Computed values

- hexagonal FeGe (P6/mmm): optB88-vdW spin moment per Fe atom 1.49 μB [lab value: ordered moment 1.6 μB (single crystal, for Fe, 4.2 K, single-crystal neutron diffraction)]
- D03 Fe$_3$Ga: revPBE+D3 spin moment per Fe atom 2.41 μB [lab value: ordered moment 1.5 μB (for Fe, 298 K, site A)]
- spinel FeCr$_2$S$_4$ (Fd$\bar{3}$m, cubic): revTPSS spin moment per Fe atom 3.01 μB, spin moment per Cr atom 2.56 μB [lab value: ordered moment 4.2 μB (powder, for Fe, neutron diffraction), ordered moment 2.9 μB (for Cr, 4.2 K, neutron powder diffraction)]
- awaruite (FeNi$_3$): PBE0 spin moment per Fe atom 3.56 μB, spin moment per Ni atom 1.01 μB [lab value: ordered moment 2.97 μB (Cu3Au type, for Fe, ordered, neutron diffraction), ordered moment 0.62 μB (for Ni, neutron diffraction)]